Computed values

1. PrFe$_2$C$_2$ (I4/mmm): optPBE-vdW computed VBM–CBM gap 0.0 eV
2. lead zirconate (Amm2), [001] axis strained uniaxially by -0.75%: PBEsol average volume per atom 14 Å3/atom [experiment: unstrained PbZrO3 (Amm2): volume 14.36 Å³/atom (diffraction)]
3. Au$_2$HgSiS$_3$Se (Cm): PBEsol enthalpy of formation -0.2 eV/atom
4. C20H8N2S4 (P21/c), at 1 GPa: HSE06+D3 computed direct band gap 2.623 eV
5. MnS2 (P63mc), -1.2% biaxial strain in the (0001) plane: rev-vdW-DF2 (remark: doubtful) E$_{strain}$ 0.823 meV/atom
6. Ti2Te (P63/mmc): PBEsol elastic constant C$_{33}$ 226.1 GPa, elastic constant C$_{44}$ 78.03 GPa, ν (Hill average) 0.252, polycrystalline P-wave velocity 5.409 km/s, transverse elastic wave velocity in the polycrystal 3.115 km/s, Θ$_D$ (elastic) 383.1 K
7. CaZn$_7$O$_{12}$ (Im$\bar{3}$): vdW-DF2 near-Fermi-level density of states (DOS, window half-width ≈ 0.4 eV) 0.815 states/eV per atom
8. Pd$_2$PtAuZn (Cmcm): AM05 near-Fermi-level density of states (DOS, window half-width ≈ 0.2 eV) 0.650 states/eV per atom
9. InSbSTe$_2$ (Imm2): HSE06 computed VBM–CBM gap 0.0 eV
10. Ga$_3$Al$_3$P$_4$As$_2$ (P3m1): HSE06 elastic constant C$_{33}$ 171.2 GPa, elastic constant C$_{44}$ 45.03 GPa, ν (Hill average) 0.247, empirical-model Hv 7.699 GPa, polycrystalline P-wave velocity 6.427 km/s, transverse elastic wave velocity in the polycrystal 3.727 km/s
11. MnFe$_4$Co$_4$Ni (P4mm), [110] axis strained uniaxially by -3%: PBEsol average volume per atom 10 Å3/atom
12. BaAg$_2$GeSe$_4$ (I$\bar{4}$2m): HSE06 volumetric mass density 5.675 g cm⁻³, mean nearest-neighbour distance 2.576 Å, unit-cell parameter a 7.158 Å, lattice parameter c 8.470 Å, average of the 4 shortest interatomic distances from the Ge site 2.356 Å [experiment: BaAg2GeSe4 (orthorhombic, I222): density 5.687 g/cm³ (calculated from X-ray cell)]
13. IrCo5Ni4 (P3m1), at 5 GPa: r2SCAN net magnetization 1.3 μB/atom
14. Hf$_5$Bi$_4$ (I4/m), -0.8% (001) biaxial strain: MS0 near-Fermi-level density of states (DOS, window half-width ≈ 0.2 eV) 1.024 states/eV per atom
15. HfTi4C5 (R-3m), +3% uniaxial strain along [11-20], other dimensions held: PET-OMat-S (machine-learned potential) E$_{strain}$ 13.12 meV/atom, σ$_{uniaxial}$ (tensile > 0) 12.86 GPa
16. C$_6$H$_6$O$_7$ (P2$_1$2$_1$2$_1$), at a pressure of 0.5 GPa: HSE06+D3(BJ) computed direct band gap 6.279 eV
17. Pb$_5$MgSe$_3$Te$_3$ (P3m1), -3% (11$\bar{2}$0) biaxial strain: PBEsol E$_{strain}$ 15.48 meV/atom, average in-plane normal stress (+ tensile, − compressive) -2.905 GPa
18. GeSi6C (Amm2), -1.5% uniaxial strain along [001]: MVS near-Fermi-level density of states (DOS, window half-width ≈ 0.2 eV) 0.061 states/eV per atom
19. NaGeSb (P6$_3$mc): LDA average volume per atom 27 Å3/atom
20. Mg$_3$Pd$_4$Sn$_2$ (P$\bar{3}$m1): vdW-DF-cx (remark: doubtful: it includes the strain energy of another functional's geometry) enthalpy of formation -0.6 eV/atom
21. NiPdIn$_2$ (Pmm2): r2SCAN volumetric mass density 10.04 g cm⁻³, mean nearest-neighbour distance 2.725 Å, unit-cell parameter a 3.214 Å, unit-cell edge length b 4.518 Å, lattice parameter c 13.49 Å
22. KLiZnTe$_2$ (I$\bar{4}$m2): DD-RSH-CAM computed direct band gap 2.893 eV
23. CmO$_2$ (Fm$\bar{3}$m), -1% (111) biaxial strain: r2SCAN average volume per atom 13 Å3/atom
24. BaTlO$_6$I (P312): PBEsol elastic constant C$_{33}$ 82.62 GPa, elastic constant C$_{44}$ 30.28 GPa, ν (Hill average) 0.335, polycrystalline P-wave velocity 4.290 km/s, transverse elastic wave velocity in the polycrystal 2.138 km/s, Θ$_D$ (elastic) 280.1 K